First-principles data

When Pt4 Ti3 (space group I4/mmm) ([100] axis strained by +1.6%, remaining dimensions unchanged) is calculated with r2SCAN meta-GGA, the frequency of the lowest Γ-point optical mode (negative values denote imaginary frequencies) is 60.05 1/cm. When F6 In1 Ta1 (space group R-3m) is calculated with r2SCAN meta-GGA (remark: doubtful: two programs disagree under PBEsol), the m$_e$* is 2.01 m_0. When As1 Nb1 P1 W1 (space group Imm2) is calculated with LDA (VWN), the density of states within about 0.2 eV of the Fermi energy is 0.434 states/eV per atom and the mean Fermi speed is 4.520 10⁵ m/s. We ran rev-vdW-DF2 on As4 Cd1 Mg1 Si2 (space group I-4) and found that its reciprocal of the direction-averaged inverse hole effective mass is 0.200 m_0. We ran r2SCAN meta-GGA on Hf1 In3 Nb2 Ti6 (space group Cmmm) (-2.4% (001) biaxial strain) and found that its average volume per atom is 18.4 Å³/atom. When Bi2 In2 O1 S5 (space group P1) is calculated with r2SCAN meta-GGA, the ΔE$_f$ is -0.68 eV/atom. We ran PET-OMAD-S (machine-learned potential) on C2 Zr3 (space group R3m) (remark: without LO-TO splitting) and found that its highest-frequency Γ mode without LO–TO splitting is 577 1/cm. When Al1 As3 N1 Sb3 (space group Cm) (at the lattice parameters of In$_3$AlNAs$_3$) is calculated with r2SCAN meta-GGA (remark: without LO-TO splitting), the highest-frequency Γ mode without LO–TO splitting is 692 1/cm. We ran DFT (PBEsol) on Ga1 La2 Se1 (space group R-3m) (remark: doubtful) and found that its mean Fermi speed is 3.709 10⁵ m/s. We ran DD-r2SCANH on BeAg2PbS4 (space group I-4) and found that its computed band gap is 0.89 eV. We ran PET-OMat-S (machine-learned potential) on Al4 La1 Ti5 (space group P4/mmm) and found that its frequency of the lowest Γ-point optical mode (negative values denote imaginary frequencies) is 70.30 1/cm. When Cr1 Ga2 S4 (space group P-3m1) (+0.75% (0001) biaxial strain) is calculated with rVV10 (remark: without LO-TO splitting), the highest-frequency Γ mode without LO–TO splitting is 337 1/cm. We ran WC on TiVTa2O8 (space group Imm2) and found that its density of states within about 0.4 eV of the Fermi energy is 0.390 states/eV per atom, its spin polarisation near the Fermi level is 73.64 % and its highest spin moment of any atom is 1.894 Bohr magnetons. When CaCuO2 (infinite-layer, P4/mmm) is measured, the highest zone-centre phonon is 573 cm⁻¹ (film, 300 K, infrared reflectivity). We ran r2SCAN meta-GGA on infinite-layer CaCuO$_2$ (uniaxially strained by +1.5% along [110]) (remark: without LO-TO splitting) and found that its highest-frequency Γ mode without LO–TO splitting is 585 1/cm. When C1 Si7 (space group Pmm2) is calculated with DFT (PBEsol), the K$_0$ is 106 GPa. In the lab, unstrained Si1 Ta2 (I4/mcm) shows a band gap of 0 eV (metallic, no gap). We ran HSE06 hybrid DFT on Si1 Ta2 (space group I4/mcm) (uniaxially strained by +1.2% along [100]) and found that its computed band gap is 0.00 eV.